With r2SCAN, we obtain for HfCuSi2 (P4/nmm) a first moment of the normalized hafnium partial phonon density of states of 130 1/cm, a first moment of the normalized copper partial phonon density of states of 176 1/cm and a first moment of the normalized silicon partial phonon density of states of 292 1/cm.
Calculations on AgSrAs (P6_3/mmc, no. 194) with r2SCAN yield a ⟨ωph⟩ of 112 1/cm, a Debye temperature from the mean lattice vibrational frequency of 215 K, a largest phonon band gap of 0 1/cm, a zero-point energy correction of 20.8 meV/atom and a mass-specific isochoric heat capacity at 298 K of 0.269 kJ/(kg K). In experiments on it, the Debye temperature is 220 K (single crystal, calorimetric, low-temperature Cp/T fit with T^3 and T^5 terms).
Calculations on Sn2Pd2NbSc (Pmn2_1, no. 31) with r2SCAN yield a first moment of the normalized scandium partial phonon density of states of 209 1/cm, a first moment of the normalized niobium partial phonon density of states of 174 1/cm, a first moment of the normalized palladium partial phonon density of states of 153 1/cm and a first moment of the normalized tin partial phonon density of states of 139 1/cm.
With r2SCAN, we obtain for anti-Ruddlesden–Popper Ca4As2O (I4/mmm) a first moment of the normalized calcium partial phonon density of states of 179 1/cm, a first moment of the normalized arsenic partial phonon density of states of 129 1/cm and a first moment of the normalized oxygen partial phonon density of states of 346 1/cm.
Calculations on spinel cadmium chromium sulfide with r2SCAN yield a first moment of the normalized cadmium partial phonon density of states of 110 1/cm, a first moment of the normalized chromium partial phonon density of states of 235 1/cm and a first moment of the normalized sulfur partial phonon density of states of 271 1/cm.
Calculations on SnBaS2 (P2_1/c, no. 14) with r2SCAN+rVV10 yield a first moment of the normalized barium partial phonon density of states of 84 1/cm, a first moment of the normalized tin partial phonon density of states of 105 1/cm and a first moment of the normalized sulfur partial phonon density of states of 204 1/cm.
With r2SCAN+rVV10, we obtain for In2CdCu2Se5 (Cm, no. 8) a ⟨ωph⟩ of 134 1/cm, a Debye temperature from the mean lattice vibrational frequency of 258 K, a largest phonon band gap of 15 1/cm, a zero-point energy correction of 25.0 meV/atom and a mass-specific isochoric heat capacity at 298 K of 0.277 kJ/(kg K).
Calculations on In14Co7Zr9 (Fm-3m, no. 225) with r2SCAN yield a first moment of the normalized zirconium partial phonon density of states of 156 1/cm, a first moment of the normalized cobalt partial phonon density of states of 181 1/cm and a first moment of the normalized indium partial phonon density of states of 112 1/cm.